1. tetragonal platinum silicide (PtSi4) (P4/nbm), (101) slab, film 3.6 angstroms in thickness: BLYP computed energy gap 0.00 eV
2. MgSn2Br6 (P-31m), (10-10) surface, 18.2 Å film: vdW-DF-C09 IP 5.65 eV
3. titanium ruthenium silicide (TiRuSi), (001) film, thickness t ≈ 7 Å (ordered-cell indices), Al substitution at the outermost Si sites: LDA mean density of states in a window of roughly ±0.2 eV centred on EF 0.849 states/eV per atom
4. fcc rhodium (311), film 12.5 angstroms in thickness: GGA-PBEsol surface energy γ 2.83 J/m²
5. orthorhombic scandium vanadium silicide (ScVSi2) (Pmn21), (100) slab, film 7.2 angstroms in thickness: GGA-PBEsol computed energy gap 0.00 eV
6. triclinic Zn4Sn2SiGeN8 (P1): HSE computed energy gap 2.56 eV
7. orthorhombic platinum nickel germanide (PtNiGe2) (Pmc21), (010) slab, film 17.9 angstroms in thickness: GGA-PBEsol avg. NN distance rNN 2.389 Å, height difference between the highest and lowest nuclei in the film 16.43 Å, min. internuclear distance 2.359 Å
8. orthorhombic TiGeO4 (Cmmm): r²SCAN unit-cell parameter a 6.388 Å, lattice constant b 6.425 Å, c lattice constant 2.902 Å, mass per unit volume 5.144 g/cm³, avg. NN distance rNN 1.909 Å, min. internuclear distance 1.897 Å
9. CsRbHfF6 (P3m1): vdW-DF-C09 GH 17.30 GPa, Young's modulus E in the Hill approximation 44.96 GPa, largest normal-mode wavenumber at the simulation cell's Brillouin-zone center 584.7 cm-1, energy relative to the composition-weighted average of Cs2HfF6 and Rb2HfF6 in their P-3m1 forms 5.696 meV per atom, νH 0.299, vL (polycrystal) 3.321 km s⁻¹
10. Cu2Sb-type manganese aluminum germanide: GGA-PBE magnetic moment 0.59 μB/atom [observed: saturation moment per atom = 0.567 μB (Cu2Sb type)]
11. PbSb2Te4 (R-3m): LDA average volume per atom 31.6 Å3/atom
12. trigonal magnesium zinc oxide (MgZn5O6) (P31m), (10-10) slab, film 14.6 angstroms in thickness: GGA-PBEsol surface energy γ 1.06 J/m²
13. CSi3 (R-3m), H substituting for C, 1 in 8: r²SCAN unit-cell parameter a 3.365 Å, c lattice constant 35.15 Å, average nearest-neighbor distance at the 4-coordinate dopant site 2.079 Å, change in average atomic volume -2.126 %
14. orthorhombic manganese phosphide (MnP) (Pnma): WC mean density of states in a window of roughly ±0.2 eV centred on EF 0.587 states/eV per atom, spin polarisation in the vicinity of the Fermi level -31.86 %, maximum local spin moment 1.302 Bohr magnetons [observed: ordered moment = 1.3 μB (for Mn)]
15. tetragonal potassium sodium magnesium arsenide (KNaMg2As2) (P4mm), Na_Mg^{0} defect, 24-site supercell: GGA-PBEsol average outward displacement of the defect's nearest neighbors 0.115 Å, max. displacement of host atoms 0.141 Å
16. monoclinic In-Al compound In2Al5 (100) (C2/m), film 4.5 angstroms in thickness: GGA-PBEsol computed energy gap 0.00 eV
17. rhombohedral GaBAs2 (R3m), Si_Ga defect, sublattice concentration 1/7: PET-OMAD-S+D3(BJ) (machine-learned potential) substitution energy E_sub 0.28 eV
18. monoclinic Sb4S3SeTe2 (Pm): LDA (remark: doubtful: it includes the strain energy of another functional's geometry) E_form -0.20 eV atom⁻¹
19. PbCdPF (P4/nmm), neutral Pb-on-P antisite, 32-atom cell: LDA (remark: doubtful) net spin magnetic moment per cell 0.169 Bohr magnetons, maximum local spin moment 0.047 Bohr magnetons
20. Ge3Si3N8 (Pm), neutral N vacancy (site 6 of 8), 28-atom cell: GGA-PBE average outward displacement of the defect's nearest neighbors -0.056 Å, max. displacement of host atoms 0.142 Å
21. diamond cubic silicon (110), slab thickness 9.7 Å, H-passivated: LDA IP 4.66 eV
22. tetragonal manganese sulfide (MnS) (I-4m2), V_S^{0} defect, biaxial ε∥ = +2% on (001), 32 atoms/cell: GGA-PBE average outward displacement of the defect's nearest neighbors -0.388 Å, max. displacement of host atoms 0.391 Å
23. TiTaAlC (P-3m1): LDA mean density of states in a window of roughly ±0.4 eV centred on EF 0.322 states/eV per atom
24. rhombohedral hafnium zirconium titanium nitride (HfZr3TiN5) (R3m), V_N^{0} defect (site 1 of 5), 40-site supercell: GGA-PBEsol mean density of states in a window of roughly ±0.4 eV centred on EF 0.327 states/eV per atom
25. rhombohedral sodium yttrium sulfide (NaYS2) (R-3m), V_Y^{0} defect, 28-site supercell: r²SCAN net spin magnetic moment per cell 3.001 Bohr magnetons, maximum local spin moment 0.268 Bohr magnetons
26. tetragonal lithium gallate (LiGaO2) (P41212): GGA-PBEsol E_form -2.07 eV atom⁻¹
27. LiLaVO4 (P4/nmm), (100) surface, 5.7 Å film: GGA-PBE avg. NN distance rNN 1.977 Å, height difference between the highest and lowest nuclei in the film 4.010 Å, min. internuclear distance 1.724 Å
28. cubic V-Fe-Ni compound V6FeNi (Pm-3): GGA-PBE mean density of states in a window of roughly ±0.4 eV centred on EF 1.032 states/eV per atom
29. tetragonal potassium tantalum niobium oxide (K2TaNbO6) (P4/mmm), O_i^{0} defect, 30-site supercell: GGA-PBE net spin magnetic moment per cell 2 Bohr magnetons, maximum local spin moment 1.390 Bohr magnetons
30. monoclinic ordered Si0.75Ge0.25 (C2): r²SCAN average distance from Ge to its 4 nearest neighbors 2.420 Å, average distance from Si to its 4 nearest neighbors 2.397 Å
31. monoclinic Mo3S5Se (Cm), sheet, 1-layer-thick film: PET-OMAD-S+D3(BJ) (machine-learned potential) cleaving energy 0.88 J/m²
32. monoclinic ordered Ge0.5Si0.5O2 (001) (P21), film 7.1 angstroms in thickness: PBE0@PBE electron affinity χ 4.53 eV